Formula  Symmetry  Case  lab value  Functional  Remark  Energy of formation [eV per atom]
AgTe  Pnma, No. 62  -  -  DFT-HSE06  -  -0.13
perovskite potassium trifluoromagnesate  Pm-3m, No. 221  -  -  revPBE  -  -3.15
zinc-blende AlP  F-43m  -  formation enthalpy = -39.8 kcal/mol (298 K)  optB86b-vdW  -  -0.66
lutetium manganite  P63cm, No. 185  -  -  vdW-DF-cx  -  -2.76
FeAl2O4  Fd-3m  -  formation enthalpy = -1995 kJ/mol (298 K, Barin's thermochemical tables)  DFT-PBE  -  -2.37
CsCl-type PdAl  -  -  PdAl (phase not stated): formation enthalpy = -180 kJ/mol  PBE+D3  -  -0.89
indium tribromide  C2/m, No. 12  -  formation enthalpy = -428.9 kJ/mol (298 K)  DFT-PBE  -  -0.84
molybdenum(III) bromide  Pmmn, No. 59  -  MoBr3 (phase not stated): formation enthalpy = -284 kJ/mol (298 K)  DFT-PBE  -  -0.60
Cs3Sb2Br9  P-3m1  -  -  HSEsol  -  -1.28
Rh2VSn  I4/mmm  -  -  vdW-DF2  -  -0.25
AsI3  R-3  -  formation enthalpy = -58 kJ/mol (298 K)  r2SCAN, corrected for spin-orbit coupling  -  -0.20
La3CuO2S3  Pnma  -  -  HSEsol  -  -2.66
Mn2Mo3O8  P63mc  -  -  optB88-vdW  -  -2.04
pyrophanite (manganese metatitanate)  R-3, No. 148  -  formation enthalpy = -1359 kJ/mol (298 K, Kubaschewski's thermochemical tables)  LAK  -  -2.90
gallium(III) antimonide  -  -  formation enthalpy = -41.9 kJ/mol  r2SCAN0  -  -0.32
Rb2Cu2TiS4  P42/mcm  -  -  rVV10  -  -1.12
zinc-blende cadmium(II) selenide  -  -  CdSe (α (hexagonal), P63mc): formation enthalpy = -136 kJ/mol (298 K)  r2SCAN0  -  -0.86
α-strontium metasilicate  -  -  formation enthalpy = -1633.9 kJ/mol (298 K)  DFT-r2SCAN  -  -3.27
B2 TiCo  Pm-3m, No. 221  on the r2SCAN structure  formation enthalpy = -82.6 kJ/mol (298 K, direct synthesis calorimetry)  RPA  from hcp Ti and ferromagnetic hcp Co  -0.31
beta-NaFeO2-type zinc germanium dinitride  -  -  -  PBE+D3  -  -0.25
InGaO3 II  -  -  -  vdW-DF2  -  -1.82
Mg48Si34O85(OH)62  Pm  -  formation enthalpy = -70942 kJ/mol (antigorite, 298 K, natural sample A, slight iron content, drop solution calorimetry)  r2SCAN+D4  -  -2.49
antifluorite sodium monoxide  -  -  formation enthalpy = -414.22 kJ/mol, or -1.431 eV/atom (298.15 K)  PET-OMat (a learned potential that was trained on PBE), at its own relaxed structure and not DFT's  -  -1.22
Ba2GdInTe5  Cmc21, No. 36  -  -  DFT (LDA)  -  -1.33